DFT results

[LDA] ZrRuPdGa (space group I-4m2): density of states N(E) averaged over approximately EF ± 0.2 eV = 0.307 states/eV per atom, avg. Fermi velocity vF = 6.198 10⁵ m/s
[MS1] TiMo2TaSi4 (space group Pmm2), +3% strain along [010], no Poisson relaxation: density of states N(E) averaged over approximately EF ± 0.2 eV = 0.436 states/eV per atom, elastic strain energy = 14.11 meV/atom, tension-positive uniaxial stress = 10.24 GPa
[r2SCAN] MnCo2Sn (space group Fm-3m), uniaxial strain ∥ [110]: -1.5%: density of states N(E) averaged over approximately EF ± 0.2 eV = 0.419 states/eV per atom, avg. Fermi velocity vF = 4.956 10⁵ m/s, spin polarisation near the Fermi level = 21.74 %, largest local spin magnetic moment μ_spin = 3.449 μ_B, elastic strain energy = 2.248 meV/atom, tension-positive uniaxial stress = -3.673 GPa [measured: unstrained MnCo2Sn (L2_1, Fm-3m): ordered moment = 4 μB (for Mn)]
[PBEsol] Ba3Lu4O9 (space group R32): hole eff. mass (directional harmonic avg.) = 0.955 m_e, G_VRH = 56.04 GPa, Hill Young's modulus EH = 145.0 GPa, elastic stiffness constant C11 = 205.2 GPa, elastic stiffness constant C12 = 87.59 GPa
[Stillinger-Weber (force field)] beta-mercury(II) sulfide, uniaxial strain ∥ [001]: +1% (remark: without LO-TO splitting): top zone-centre optical mode = 349 cm^-1 [measured: HgS (F-43m): highest zone-centre phonon = 177 cm⁻¹ (film, optical spectra)]
[MS-PBEl] TaRhSn (space group F-43m): cell volume per atom = 19.3 Å^3/atom
[r2SCAN] Ti5Pt (space group Cmmm): cell volume per atom = 16.4 Å^3/atom
[PBEsol] InAl4Sb5 (space group Imm2) (remark: doubtful): εs = 14.3